First-principles data

We ran DFT-PBEsol on orthorhombic CoFe6Ni (#65) (+2.25% [010]/[100] shear strain) and found that its density of states within about 0.2 eV of the Fermi level is 1.002 states/eV per atom, its spin polarisation near the Fermi level is -5.58 %, its largest spin moment on one atom is 2.443 μB, its energy relative to the unstrained cell is 2.329 meV/atom and its shear stress is 3.102 GPa. We ran SCAN on cubic Al (#223) (remark: doubtful) and found that its density of states within about 0.2 eV of the Fermi level is 0.350 states/eV per atom. When CrMnCu6 (P4/mmm) is calculated with DFT (LDA) (remark: not the ground state), the density of states within about 0.2 eV of the Fermi level is 0.639 states/eV per atom, the spin polarisation near the Fermi level is -45.16 % and the largest spin moment on one atom is 3.418 μB. We ran DFT-r2SCAN on hexagonal Hg2U (#191) and found that its density of states within about 0.2 eV of the Fermi level is 0.660 states/eV per atom, its mean Fermi velocity is 3.377 10⁵ m/s, its spin polarisation near the Fermi level is 47.23 % and its largest spin moment on one atom is 2.793 μB. When hexagonal HfMo4N2Si (#187) is calculated with DFT (LDA), the density of states within about 0.2 eV of the Fermi level is 0.753 states/eV per atom. When MoSi2 (Cmcm) (on the lattice of TiSi2) is calculated with OFR2, the density of states within about 0.2 eV of the Fermi level is 0.668 states/eV per atom. We ran rev-vdW-DF2 on HfPt2S2Se4 (P-3m1) (on the lattice of TiPt2S2Se4) and found that its density of states within about 0.2 eV of the Fermi level is 0.151 states/eV per atom. We ran r²SCAN+SOC on tetragonal In3P2Sb (#139) (at a pressure of 3 GPa) and found that its density of states within about 0.2 eV of the Fermi level is 0.463 states/eV per atom. We ran vdW-DF-cx on Pt4CuAl3 (Pmmm) (at 1.5 GPa) and found that its density of states within about 0.2 eV of the Fermi level is 0.254 states/eV per atom. When cubic PPtRu (#216) (under biaxial strain of +1% in the (110) plane) is calculated with LAK, the density of states within about 0.2 eV of the Fermi level is 0.326 states/eV per atom and the mean Fermi velocity is 8.930 10⁵ m/s. When LaIr2Zn2 (I4/mmm) (+5.4% shear strain between [100] and [001]) is calculated with DFT-r2SCAN, the density of states within about 0.2 eV of the Fermi level is 0.422 states/eV per atom, the energy relative to the unstrained cell is 3.691 meV/atom and the shear stress is 1.172 GPa. When CoPt3 (Pm-3m) (-0.5% uniaxial strain along [001]) is calculated with LDA+SOC, the density of states within about 0.2 eV of the Fermi level is 1.414 states/eV per atom, the largest spin moment on one atom is 1.722 μB and the largest orbital moment on one atom, in size is 0.055 μB. In experiments on unstrained CoPt3 (L1_2 ordered, Pm-3m), the ordered moment is 1.64 μB (for Co, bulk, chemically ordered, polarized neutron scattering). When Co4Ni5Pt (Amm2) (+3.6% shear strain between [100] and [001]) is calculated with DFT-PBEsol, the density of states within about 0.2 eV of the Fermi level is 1.087 states/eV per atom, the spin polarisation near the Fermi level is -67.91 %, the largest spin moment on one atom is 1.754 μB, the energy relative to the unstrained cell is 6.944 meV/atom and the shear stress is 5.625 GPa. When rhombohedral As2Au4Ca (#166) is calculated with DFT-r2SCAN, the density of states within about 0.2 eV of the Fermi level is 0.150 states/eV per atom. We ran vdW-DF3-opt2 on tetragonal CoGe2 (#139) and found that its density of states within about 0.2 eV of the Fermi level is 0.581 states/eV per atom, its mean Fermi velocity is 4.951 10⁵ m/s and its energy relative to the I4/mcm structure is 323.1 meV/atom. When orthorhombic PbRh2Sn3 (#42) is calculated with DFT-r2SCAN, the density of states within about 0.2 eV of the Fermi level is 0.398 states/eV per atom, the shear modulus (Hill average) is 48.19 GPa, the Young's modulus (Hill average) is 126.5 GPa, the Poisson's ratio (Hill average) is 0.313, the longitudinal speed of sound in a polycrystal is 4.109 km/s and the transverse speed of sound in a polycrystal is 2.145 km/s. When tetragonal La2Mg (#139) is calculated with DFT-r2SCAN, the density of states within about 0.2 eV of the Fermi level is 1.131 states/eV per atom, the mean Fermi velocity is 3.429 10⁵ m/s, the shear modulus (Hill average) is 16.61 GPa, the Young's modulus (Hill average) is 41.70 GPa, the elastic constant C11 is 45.87 GPa and the elastic constant C12 is 22.38 GPa. We ran DFT-r2SCAN on trigonal Al2Li3PdZr2 (#156) and found that its density of states within about 0.2 eV of the Fermi level is 0.573 states/eV per atom. When orthorhombic PdPtRh6 (#65) is calculated with DFT (LDA), the density of states within about 0.2 eV of the Fermi level is 1.525 states/eV per atom. We ran HISS on Fe6PtPdNi2 (P4mm) (-4.5% biaxial strain in the (001) plane) (remark: doubtful: the run may have ended in a false, metastable or unconverged electronic or spin state) and found that its density of states within about 0.2 eV of the Fermi level is 0.331 states/eV per atom and its spin polarisation near the Fermi level is -40.83 %. When orthorhombic AsLa4PTe2 (#25) (under biaxial strain of -1% in the (001) plane) is calculated with DFT-PBEsol, the density of states within about 0.2 eV of the Fermi level is 0.356 states/eV per atom, the energy relative to the unstrained cell is 2.267 meV/atom and the mean in-plane stress, positive in tension is -1.261 GPa. When Ga2SiO (I-42d) is calculated with BEEF-vdW, the density of states within about 0.2 eV of the Fermi level is 0.098 states/eV per atom. We ran DFT-r2SCAN on L21 AlCo2Ta (under biaxial strain of -2% in the (110) plane) and found that its density of states within about 0.2 eV of the Fermi level is 0.201 states/eV per atom, its mean Fermi velocity is 4.817 10⁵ m/s, its spin polarisation near the Fermi level is 100 % and its largest spin moment on one atom is 1.135 μB. Experiment gives unstrained AlCo2Ta (Fm-3m) an ordered moment of 0.75 μB (for Co). We ran DFT-PBEsol on orthorhombic B4Ir2Ti (#71) and found that its density of states within about 0.2 eV of the Fermi level is 0.317 states/eV per atom.